Computed values

formula & space group & case & functional & remark & result & lab value \\
\hline
BrOSc & Pmmn, orthorhombic & - & r2SCAN+rVV10 & - & volume 20 Å³ per atom & volume 20.36 Å³/atom (293 K, diffraction) \\
Cu2HgSnSe2S2 & C2 & - & QSGW with the vertex & - & least direct gap by QSGW with the vertex 0.74 eV & - \\
chalcopyrite-type CuN$_2$P & - & - & r²SCAN & - & depth of the self-trapped hole's level 0.33 eV; hole self-trapping energy 0.10 eV & - \\
La5Pb4 & Pnma & - & r²SCAN & - & volume 35 Å³ per atom & - \\
(021) Bi$_3$LiO$_9$Si$_2$ surface & P2$_1$/c, monoclinic & - & r²SCAN & - & ionization energy 5.2 eV & - \\
calcium-ferrite-type CaGa$_2$O$_4$ & - & Mg interstitial defect & the study of a defect in HSE06 (with r2SCAN's lattice and size correction) & - & defect's donor level by HSE06, below the conduction-band bottom 0.65 eV; defect's deepest level by HSE06, from the nearer band edge 0.65 eV & - \\
HgInAsSe & R3m & - & HSE06 with spin-orbit coupling where it matters, at 300 K & - & density-of-states mass of the holes in HSE06 0.33 mₑ & - \\
In$_3$Pt$_2$Sc$_3$ & Cmcm, orthorhombic & - & r²SCAN & - & volume 21 Å³ per atom & - \\
Hf$_2$Pt$_3$ & I4/mmm, tetragonal & - & r²SCAN & - & elongation of the equilibrium shape 1.14; flatness of the equilibrium shape 1; share of the equilibrium shape on its main form of face 30.8 %; mean surface energy of the equilibrium shape 1.86 J/m²; formation energy of a 5 nm particle -0.922 eV per atom; sphericity of the equilibrium shape 0.95 & - \\
BaO$_3$Zn$_2$ & Cmc2$_1$, orthorhombic & - & an optimally tuned hybrid (PBE-based, with a spin-orbit correction) & - & computed excess of the least direct gap over the band gap, by the optimally tuned hybrid 0.00 eV & - \\
AuInTe$_2$ & I$\bar{4}$2m, tetragonal & - & r2SCAN+rVV10 & - & elongation of the equilibrium shape 1; flatness of the equilibrium shape 2.07; share of the equilibrium shape on its main form of face 41 %; mean surface energy of the equilibrium shape 0.33 J/m²; formation energy of a 5 nm particle -0.176 eV per atom; sphericity of the equilibrium shape 0.84 & - \\
(111) Cu$_7$Ge surface & Fm$\bar{3}$m, cubic & - & RPBE & on the Cu side of (111), nearest to Cu & barrier to splitting gaseous O2 in RPBE 0.10 eV & - \\
BiCuOSe & P4/nmm, tetragonal & - & r²SCAN & - & computed band gap 0.6 eV & band gap 0.82 eV (ZrSiCuAs type) \\
Ti16Cu32H & Fmm2 & no spin & r²SCAN & - & formation energy -0.1 eV per atom & - \\
CdKN$_3$O$_6$ & R3, rhombohedral & - & r2SCAN+rVV10 & - & bulk modulus 39 GPa & - \\
Ag2MgSiSe4 & Pc & (110) surface & r2SCAN+rVV10 & - & surface energy 0.4 J/m² & - \\